Computed values

According to r2SCAN, AgTi (space group Pm-3m, No. 221) has a V/N of 17.5 Å3/atom. Experimentally, AgTi (P4/mmm) has a volume of 17.17 Å³/atom (diffraction).
At the rev-vdW-DF2 level, PtSe2 (space group P63/mmc, No. 194) shows a V/N of 20.8 Å3/atom. Experiment gives PtSe2 (P-3m1) a volume of 20.18 Å³/atom (diffraction).
At the PBEsol level, Sn2AgNi3Sb (space group Cm, No. 8) (ε_biax = -1.5% in the (100) plane) shows a V/N of 16.7 Å3/atom.
According to TM, InV2 (space group Cmcm, No. 63) (remark: doubtful: the cell isn't fully relaxed) has a V/N of 15.6 Å3/atom.
According to HSE06+D3, C7H4BrNO (space group P21, No. 4) (under an applied pressure of 1 GPa) has a V/N of 11.1 Å3/atom. In experiments on C7H4BrNO (P21) at ambient pressure, the volume is 11.71 Å³/atom (100 K, diffraction).
According to PBEsol, TiNbCo2Cu (space group P42/mnm) has a V/N of 13.2 Å3/atom.
According to PBEsol, Pd12Mn3Nb (space group P4/mmm, No. 123) has a V/N of 14.5 Å3/atom.
At the OFR2 level, AlMg2 (space group Pnma, No. 62) shows a V/N of 20.0 Å3/atom.
At the r2SCAN level, NbTa2Hf9O3 (space group P-3m1, No. 164) (under uniaxial strain of -2.25% in the [0001] direction) shows a V/N of 17.1 Å3/atom.
At the SevenNet-0 (machine-learned potential) level, Na6Rb3SbAs2O12 (space group I222, No. 23) shows a V/N of 17.0 Å3/atom.
At the r2SCAN level, NbAs2 (space group C2/m) (-1% biaxial strain in the (100) plane) shows a V/N of 17.9 Å3/atom. In the lab, unstrained NbAs2 (C2/m) shows a volume of 18.01 Å³/atom (295 K, diffraction).
According to HSE06, rock-salt CaO (space group Fm-3m) (-2.4% biaxial strain in the (110) plane) has a V/N of 13.3 Å3/atom. When unstrained CaO (Fm-3m) is measured, the volume is 13.91 Å³/atom (diffraction).
At the rVV10 level, C6H2F4O2 (space group P21/c, No. 14) (under an applied pressure of 2 GPa) shows a V/N of 9.5 Å3/atom.
At the HSE06 level, ε-Ti2N (ε_biax = -2.4% in the (100) plane) shows a V/N of 11.8 Å3/atom. Experiment gives unstrained Ti2N (P42/mnm) a volume of 12.37 Å³/atom (diffraction).
At the PBEsol level, MgNb2Pt9 (space group P4/mmm) shows a V/N of 15.3 Å3/atom.
At the EAM (force field) level, Co6WTa (space group Pmm2, No. 25) shows a V/N of 12.2 Å3/atom.
According to SevenNet-l3i5 (machine-learned potential), PtCo2CuRuAl5 (space group Cm) has a V/N of 14.1 Å3/atom.
At the PBEsol level, W2ZrNbC4 (space group P-1, No. 2) shows a V/N of 10.9 Å3/atom.
At the r2SCAN level, wurtzite-derived Mg2SbN3 shows a V/N of 13.5 Å3/atom.
At the MS-PBEl level, Ir5Cr (space group Cmmm, No. 65) (FM configuration) shows a V/N of 13.6 Å3/atom.
At the PET-OMat-S (machine-learned potential) level, MgLu3Rh3Cu2 (space group Amm2) (+0.8% biaxial strain in the (001) plane) shows a V/N of 18.3 Å3/atom.
According to r2SCAN, SnSr2H8 (space group C2/m, No. 12) (ε_biax = +2% in the (001) plane) has a V/N of 15.1 Å3/atom.
At the HSE06+D3 level, As2S3 (space group P-1) shows a V/N of 25.7 Å3/atom. When As2S3 (P-1) is measured, the volume is 24.42 Å³/atom (diffraction).
According to r2SCAN, BeAg2SnTe4 (space group Fmm2) has a V/N of 30.3 Å3/atom.